Simulation summary

Within r²SCAN+SOC, MnP-type WP is found to have a volume of 14.5 Å³ per atom. Experimentally, it has a volume of 14.39 Å³/atom (diffraction).

Within hybrid DFT (HSE06), trigonal Co$_{2}$Cd$_{2}$Ge in P-3m1, no. 164 is found to have a volume of 15.8 Å³ per atom.

Within HSE03, tetragonal Ta$_{8}$Hg in I4/mmm, no. 139 is found to have a volume of 18.3 Å³ per atom.

monoclinic Ag$_{2}$VPO$_{6}$ in C2/m, no. 12 (+2% equibiaxial strain in (010)) was studied in DFT-PBEsol, where its volume equals 12.6 Å³ per atom. Experimentally, unstrained Ag2VPO6 (C2/m) has a volume of 12.33 Å³/atom (diffraction).

tetragonal Hf$_{2}$ZrRh in P4/mmm, no. 123 (uniaxial strain ∥ [110]: +0.8%) was studied in SG4, where its volume equals 19.3 Å³ per atom.

monoclinic ordered Ga$_{0.25}$Al$_{0.75}$N in Cm, no. 8 was studied in DFT-PBEsol, where its volume equals 10.7 Å³ per atom.

Within TM, Mg2NH in R-3m is found to have a volume of 12.8 Å³ per atom.

monoclinic Rb$_{2}$CaThTe$_{4}$ in P2/m, no. 10 was studied in optB88-vdW, where its volume equals 39.0 Å³ per atom.

Within rVV10, tetragonal TiRu$_{4}$Al$_{3}$ in I4/mmm, no. 139 is found to have a volume of 14.1 Å³ per atom.

Al3As2Sb in P3m1 (at 1 GPa) was studied in DFT (r2SCAN), where its volume equals 24.6 Å³ per atom.

Within DFT (LDA), triclinic InHSe in P-1, no. 2 (remark: doubtful: it relaxed to a cell whose proportions differ from the given one's by over 8%) is found to have a volume of 22.2 Å³ per atom.

tetragonal V$_{2}$In in I4/mmm, no. 139 was studied in hybrid DFT (HSE06), where its volume equals 15.7 Å³ per atom.